Simulation summary

We ran r²SCAN on HoAgGa (space group C2/m) and found that its bulk modulus B0 is 86 GPa.
We ran phonons at Γ and the response to a field (r2SCAN) on cubic AcAs (space group Fm3̄m) (temperature: 300, bands: hse06, carriers: holes, doping: 19) and found that its static dielectric constant used in AMSET is 39.4 and its effective polar-optical-phonon (POP) energy is 22 meV.
We ran r²SCAN on ScTa3O9 (space group P21/m) and found that its formation enthalpy is -3.23 eV per atom.
When the (201) surface plane of LBO (LiB₃O₅) is calculated with r²SCAN, the γ_surf is 0.58 J/m².
We ran r²SCAN on rhombohedral Zr₃TaC₃N (space group R3m) and found that its ρ(300 K) for 8 nm × 8 nm wire from r2SCAN is 43.1 μΩ-cm.
When SmGa3(BO3)4 (space group R32) is calculated with r²SCAN (remark: 4f moments left out), the net spin moment is 0.00 μ_B/atom.
When wolframite InTaO4 (space group P2/c) (gap: HSE06, wavelength: 589, thickness: 500) is calculated with r2SCAN with independent particles and HSE06's gap, at 589 nm, the n at 589 nm (for ħω < direct Eg) is 2.10 and the double refraction at 589 nm (if that is longer than the direct-gap wavelength) is 0.067.
We ran r²SCAN on Y2InSe (space group Cmcm) and found that its phonon-limited resistivity at 300 K along the most conductive direction (r2SCAN, with any spin-orbit correction) is 31.07 μΩ-cm.
When CdAl4As4Se (space group R3m) is calculated with HSE06+D3, the volume per atom is 23.0 A^3/atom.
When tetragonal CdBeSe₂ (space group I4̄2d) is calculated with r²SCAN, the electronic contribution to the dielectric constant from r2SCAN is 6.15.
When HfTa3C4 (space group Cmmm) (spin-orbit: if heavy) is calculated with Eliashberg theory (on r2SCAN's linear response, with PBEsol's spin-orbit correction), the isotropic Migdal–Eliashberg critical temperature is 7.7 K, the anisotropic Eliashberg Tc with the r2SCAN functional (incl. SOC correction, if any) is 8.0 K, the electron-phonon coupling constant is 0.78, the logarithmic moment ω_log of the Eliashberg spectral function at the r2SCAN level, after any spin-orbit correction is 21.5 meV, the γ (r2SCAN, with SOC correction if any) is 9.44 mJ/(mol K²) and the clean-limit London penetration depth (r2SCAN, with any spin-orbit correction) is 40 nm.
We ran r²SCAN on the (331) surface of zinc-blende BP (space group F-43m) (remark: may be polar) and found that its γ_surf is 2.42 J/m².
We ran r²SCAN on cubic Y₃ZrO(110) (space group Pm3̄m) (remark: perhaps lowered by a distortion) and found that its γ_surf is 1.24 J/m².
When cubic SrCrO₃ is calculated with r2SCAN+DMFT at 600 K, paramagnetic, with an assumed rate for phonons, the ρ_DMFT(600 K) is 250 μΩ-cm.
When tetragonal BaCd₄Ge₂(211) (space group P4₂/mnm) is calculated with r²SCAN, the workfunction is 3.65 eV.
When tetragonal CuZnAuSiTe₄ (space group I4̄) is calculated with HSE06+D3, the calculated band gap Eg is 0.92 eV.
We ran r2SCAN+rVV10 on tetragonal CuHg₂AlS₄ (space group I4̄2m) and found that its orientation-averaged dn/dp is -14.59 10⁻³ per GPa, its highest photoelastic stress coefficient is 86.5 per TPa, its maximum M2 (longitudinal acoustic mode) is 97.78 10⁻¹⁵ s³/kg and its maximum Brillouin figure of merit n⁷p²/(ρv) is 828 10⁻⁹ m² s/kg.
We ran HSE on Lu2WO6 (space group P212121) and found that its calculated band gap Eg is 4.99 eV.
When monoclinic AgMnInTe₃ (space group Cm) is calculated with r²SCAN, the net spin moment is 0.00 μ_B/atom.
We ran PBEsol, with the gap widened to HSE06's on monoclinic CsRb₂BP₂ (space group C2/c) and found that its electronic part of the relative permittivity after widening the bandgap to that of HSE06 is 4.1 and its total (electronic + ionic) dielectric constant with the gap shifted to that of HSE06 is 9.4.
When monoclinic Ti₃SnO₈ (space group P2) is calculated with r2SCAN+rVV10, the bulk modulus B0 is 222 GPa.
We ran G₀W₀@r2SCAN on KOsSi (space group P4/nmm) and found that its hot-electron lifetime at 2 eV (G0W0) is 4.1 fs, its inelastic mean free path (IMFP) of 2 eV electrons from G₀W₀ is 1.7 nm, its inelastic mean free path (IMFP) of 5 eV electrons from G₀W₀ is 0.6 nm, its inelastic lifetime τ of 2 eV holes in the G0W0 approximation is 2.5 fs and its G0W0 hole inelastic mean free path at 2 eV is 0.86 nm.
We ran r²SCAN on orthorhombic ordered CdSn₀.₅Si₀.₅N₂ (space group Pmn2₁) and found that its max. principal κL (300 K, BTE, r2SCAN) is 23.60 W m-1 K-1.
We ran HSE06, with r2SCAN's spin-orbit correction on orthorhombic ScSeBr (space group Pmmn) and found that its calculated bandgap of the photodiode absorber is 2.29 eV.
When the (110) surface of TiTe4 (space group P4/mcc) is calculated with r2SCAN+rVV10, the workfunction is 4.48 eV.
When cubic Ca₃Al₂Si₃O₁₂ (space group Ia3̄d) is calculated with HSE06, on the structure from r2SCANh, of the electrons alone, at long wavelengths, the refractive index n (HSE06) is 1.726 and the HSE06-calculated refractive-index anisotropy Δn is 0.000. Experimentally, it has a refractive index of 1.734 (at 589 nm).
We ran phonons at Γ and the response to a field (r2SCAN+rVV10) on orthorhombic Ag₂SnSe₂S (space group Cmc2₁) and found that its static dielectric constant used in AMSET is 12.4 and its effective polar-optical-phonon (POP) energy is 22 meV.
When rhombohedral Na₂N₂F(101̄7) (space group R3̄m) is calculated with r2SCAN+rVV10, the γ_surf is 0.55 J/m².
When ScTi4N5 (space group Immm) is calculated with isotropic Eliashberg theory in r2SCAN, the isotropic Migdal–Eliashberg critical temperature is 8.4 K.
We ran r2SCANh on tetragonal Ag₂BeSiS₄ (space group I4̄) and found that its volume per atom is 19.1 A^3/atom.
When tetragonal FePt₄ (space group I4/m) is calculated with r²SCAN, the volume per atom is 14.8 A^3/atom.
When tetragonal Pb₃GeS₄(101) (space group I4/mmm) is calculated with r2SCAN+rVV10, the γ_surf is 0.29 J/m².